Simulation summary

Calculations on the (310) surface of Na3SbO3 (I-43m) (ending in Na (out of NaO) over O (out of NaO), Sb, Na (out of NaSb), half a plane of Na2O2, O, Na (out of NaO), Na (out of NaO), O (out of NaO), O (out of NaO) and O, from the bulk band edges) with r2SCAN yield an IP of 4.3 eV.
With HSE06, we obtain for a (011) slab of Cs$_{2}$Li$_{3}$GaO$_{4}$ (Ibam, #72) (Li termination above O, from the bulk band edges) an IP of 4.2 eV.
Calculations on a (0001) slab of BaZn(CO$_{3}$)$_{2}$ (R-3, #148) (half a plane of Zn termination above CO$_{3}$, from the bulk band edges) with r2SCAN yield an IP of 6.7 eV.
With HSE06, we obtain for the (0001) surface of BaNb2V2O11 (R-3m) (ending in half a plane of Ba over O, from the bulk band edges) an IP of 6.3 eV.
With HSE06, we obtain for the (110) surface of CsLiCdP2O7 (Pmc21) (ending in 2 Cs over O, from the bulk band edges) an IP of 7.0 eV.
With HSE06, we obtain for a (010) slab of beta-BaP$_{2}$O$_{6}$ (O termination above P and 2 O, from the bulk band edges) an IP of 9.9 eV.
With r2SCAN, we obtain for a (101) slab of chalcopyrite AgGaS$_{2}$ (S termination above Ga, from the bulk band edges) an IP of 6.1 eV.
In experiments on BaZn2P2 (I4/mmm), the ionisation energy is 4.9 eV (powder, photoelectron yield spectroscopy). Calculations on the (101) surface of BaZn2P2 (I4/mmm) (ending in half a plane of Ba over Zn, from the bulk band edges) with r2SCAN yield an IP of 2.5 eV.